DFT results

## BaPb in P-1, on the lattice of BaGa
r2SCAN meta-GGA results
theoretical energy band gap: 0.0 eV

## LaSiO in R-3m
HSE06 hybrid DFT results
conduction-band effective mass: 0.31 m_e

## wilkmanite (Ni3Se4) in C2/m
SG4 results
average DOS within approximately ±0.2 eV of the Fermi level: 0.581 states/eV per atom

## Mo6Ni7 in R-3m
v2-sregTM results
average DOS within approximately ±0.4 eV of the Fermi level: 1.186 states/eV per atom

## NiPt2AgAl4 in Pmmm
mBEEF results
remark: doubtful: it includes the strain energy of another functional's geometry
E_form: -0.8 eV/atom

## SbTeBr in P3m1
rev-vdW-DF2 results
median photon energy hν for optical transitions: 2.894 eV

## KBaP in F-43m
CAM-B3LYP results
V/N: 38 Å^3/atom

## C3Br5AuClN in P2_1/m
rVV10 results
remark: doubtful: the cell's symmetry or starting geometry may have kept it from a lower structure
V/N: 25 Å^3/atom

## wurtzite ZnTe, under biaxial strain of +3% in the (11-20) plane
DFT (PBEsol) results
V/N: 29 Å^3/atom
experiment: unstrained ZnTe (P63mc): volume = 27.59 Å³/atom (diffraction)

## zircon (ZrSiO4), under biaxial strain of -1% in the (110) plane
HSE06 hybrid DFT results
unit-cell edge length a: 6.623 Å
unit-cell parameter c: 5.913 Å
density: 4.696 g cm⁻³
average distance from each atom to its closest neighbor: 1.704 Å
shortest O–neighbor distance in the first coordination shell: 1.618 Å
maximum first-shell O–neighbour separation r_max: 1.618 Å
experiment: unstrained ZrSiO4 (zircon, I41/amd): a = 6.604, c = 5.979 Å (298 K, X-ray diffraction); unstrained ZrSiO4 (α, I41/amd): density = 4.7 g/cm³

## Ca2InAgTe4 in P2/m
r2SCAN meta-GGA results
density: 5.579 g cm⁻³
average distance from each atom to its closest neighbor: 3.026 Å
unit-cell edge length a: 7.566 Å
b-axis length: 4.426 Å
unit-cell parameter c: 7.626 Å
β angle of the conventional unit cell: 108.6 deg

## Mg2NiGa3 in R-3m
DFT (PBEsol) results
E_form: -0.2 eV/atom

## ordered ScHf3As0.5P1.5 in Amm2
PET-OMAD-S (machine-learned potential) results
bulk elastic modulus: 128 GPa

## Na3AlF6 in I4/mmm, under 15 GPa pressure
r2SCAN meta-GGA results
remark: doubtful
direction-averaged hole mass mh (harmonic mean): 4.546 m_e

## Co2Si-type Ni2Ge
DFT (PBEsol) results
average DOS within approximately ±0.4 eV of the Fermi level: 0.468 states/eV per atom

## Zn2Pb2SnSe5 in I4/mmm, at 4 GPa
DFT-LDA results
average DOS within approximately ±0.2 eV of the Fermi level: 0.109 states/eV per atom

## ZrO2 in P4_2/nmc, shear strain of +2.25% between the [100] and [001] directions
vdW-DF results
remark: doubtful
direction-averaged hole mass mh (harmonic mean): 1.596 m_e

## CrCo4Ga3 in P4/mmm
PET-OMat-S (machine-learned potential) results
V/N: 12 Å^3/atom

## SrBr2 in P6_3/mmc
DSH results
theoretical smallest direct gap: 4.980 eV

## C2H6Cl2SO in P21
rVV10 results
V/N: 13 Å^3/atom

## CsCaBiBr6 in P-31c
WC results
remark: doubtful: it includes the strain energy of another functional's geometry
configurational energy (P312 ordering taken as zero): -0.137 meV per atom

## PtTeSe in P-3m1
vdW-DF-cx results
average DOS within approximately ±0.4 eV of the Fermi level: 0.371 states/eV per atom

## LiSr2AgO4 in P4/mmm
SevenNet-l3i5 (machine-learned potential) results
V/N: 14 Å^3/atom

## NbF4 in I4/mmm
DFT-LDA results
bulk elastic modulus: 77 GPa